Calculated properties

1. ScFeTa2O8 (Imm2): SevenNet-0 (machine-learned potential) bulk modulus 186 GPa
2. 4H diamond (C): PET-OMAD-S (machine-learned potential) volume 5.6 Å³/atom; vs experiment: C (Fd-3m): volume 5.67 Å³/atom (303 K, diffraction)
3. TiO2 (Fm-3m), in the unit cell of ZrO2: GGA-PBEsol hole mass (harmonic mean over directions) 0.573 m_e; vs experiment: unstrained TiO2 (anatase, I41/amd): hole mass 0.8 m_e (298 K)
4. Sb2O3 (P-3m1): revTPSS (remark: doubtful: the gap is so narrow that the bands may be inverted) hole mass (harmonic mean over directions) 0.783 m_e